DFT results

At the PET-OMat-S (machine-learned potential) level, orthorhombic HfTiVN4 (Cmc21, no. 36) shows a lowest optical phonon frequency at Γ (imaginary shown as negative) of 72.96 cm-1.
According to LAK, K2GeBr6 (I4/m) has a formation energy from the elements of -1.36 eV/atom.
In the lab, Ba2BiTaO6 (R-3) shows a band gap of 3.2 eV (film, 40 nm, optical absorption). According to HSE06, monoclinic Ba2BiTaO6 (C2/m, no. 12) ((010) plane strained biaxially by +3%) has a calculated minimum direct band gap of 3.522 eV, a harmonic average of the effective mass of holes over crystal directions of 0.406 m0 and an average in-plane stress (tensile positive) of 6.449 GPa.
According to HSE06+D3(BJ), monoclinic W2SSe3 (C2/m, no. 12) has a calculated band gap of 1.44 eV.
At the LDA level, 1T-HfSe2 (P-3m1) (+3% uniaxial strain along [0001]) shows a strain energy of 1.986 meV per atom, a σ_uniaxial (tensile > 0) of 1.139 GPa and a harmonic average of the effective mass of holes over crystal directions of 0.233 m0.
According to PBEsol, orthorhombic Rb2PdF3Cl (Amm2, no. 38) (remark: doubtful) has a harmonic average of the effective mass of holes over crystal directions of 2.131 m0.
According to rMS-RPBEl, rhombohedral Zn4STe3 (R3m, no. 160) has a formation energy from the elements of -0.45 eV/atom.
According to r2SCAN, Ti6Fe2Co3Ir (I4mm) (-3% biaxial strain in the (110) plane) (remark: doubtful) has a strain energy of 25.05 meV per atom and an average in-plane stress (tensile positive) of -9.856 GPa.
At the MACE-MPA-0 (machine-learned potential) level, delafossite silver aluminate (R-3m, no. 166) (-2.4% [1-100] uniaxial strain, lateral dimensions fixed) shows a strain energy of 6.092 meV per atom and a σ_uniaxial (tensile > 0) of -7.304 GPa.
At the PBEsol level, orthorhombic La3Cd4 (Immm, no. 71) shows a formation energy from the elements of -0.32 eV/atom.
At the PET-OMAD-S (machine-learned potential) level, hexagonal Ta4ZnTlC2 (P-6m2, no. 187) shows a lowest optical phonon frequency at Γ (imaginary shown as negative) of 47.40 cm-1.
Measurements on Zr2InC (P63/mmc) find a bulk modulus of 127 GPa (211 MAX phase, hexagonal, powder, high-pressure XRD in DAC). According to MACE-MPA-0 (machine-learned potential), Zr2InC MAX phase (P63/mmc) has a bulk modulus of 126 GPa.
As measured, HgTe (F-43m) has a band gap of 0.0 eV (300 K). At the optPBE-vdW level, hexagonal mercury telluride (P63/mmc, no. 194) shows a calculated band gap of 0.00 eV.
At the HISS level, triclinic C18H14O2S2 (P-1, no. 2) (under 4 GPa pressure) (remark: doubtful) shows a harmonic average of the effective mass of holes over crystal directions of 1.233 m0.
At the r2SCAN level, ψ-Au3In2 ((10-10) plane strained biaxially by -0.8%) shows a volume per atom of 21.2 Å³/atom.
At the PBEsol+DMFT level, rhombohedral CrZnO2 (R-3m, no. 166) (using the MoZnO2 cell parameters) shows a calculated band gap of 0.00 eV.
According to r2SCAN+D3(BJ), BiAs7Se12 (Pm) has a formation energy from the elements of -0.13 eV/atom.
According to LDA, orthorhombic Fe2IrZn (Cmmm, no. 65) (spin spiral, turn angle 120°) has a near-Fermi-level density of states (DOS, window half-width ≈ 0.4 eV) of 1.160 states/eV per atom, a largest on-site spin moment of 1.976 Bohr magnetons and an energy difference E − E(ferromagnetic start) of 54.46 meV per Fe atom.
At the PBEsol level, tetragonal MnMoCo6Ga4 (I4/mmm, no. 139) shows a formation energy from the elements of -0.21 eV/atom.
According to PBEsol, monoclinic RbSbF4 (C2, no. 5) (remark: without LO-TO splitting) has a highest optical phonon frequency at Γ of 477 cm-1.
Experimentally, In2O3 (Ia-3) has an electron mass of 0.3 m_e (density-of-states). At the LDA level, In2O3 (Pbcn) shows a conduction-band effective mass of 0.14 m0.
At the r2SCAN level, Ba3Ti2O7 (Imm2) shows a volume per atom of 14.3 Å³/atom.
At the PET-OMat-S (machine-learned potential) level, HfTaTi2O8 (C2/m) shows a G_VRH of 98.63 GPa, an isotropic Young's modulus in the Voigt–Reuss–Hill (VRH) scheme of 254.9 GPa, a polycrystalline Poisson's ratio ν (Hill average) of 0.292, a vL (polycrystal) of 6.947 km s⁻¹, a polycrystalline transverse sound velocity of 3.763 km s⁻¹ and an elastic Debye temperature θD of 552.5 K.
At the PBEsol level, CsKS (Pnma) shows a conduction-band effective mass of 0.29 m0.